Benchmark for hexagonal LiZnSb (P63mc)

Lattice constant c
- calculated, PBE: 7.232 Å
- calculated, PBEsol: 7.099 Å
- calculated, r2SCAN: 7.167 Å
- measured: 7.154 Å (powder XRD)

Density
- calculated, r2SCAN: 5.31 g/cm³
- calculated, r²SCAN+rVV10: 5.38 g/cm³
- calculated, HSE06: 5.26 g/cm³
- calculated, PBEsol: 5.418 g/cm³
- calculated, PBE: 5.168 g/cm³
- calculated, r²SCANh: 5.32 g/cm³
- measured: 5.222 g/cm³ (GaGeLi type)

Lattice constant a
- calculated, PBE: 4.462 Å
- calculated, PBEsol: 4.396 Å
- calculated, r2SCAN: 4.418 Å
- measured: 4.431 Å (GaGeLi type, diffractometer)
- measured: 4.428 Å (powder XRD)
- measured: 4.42 Å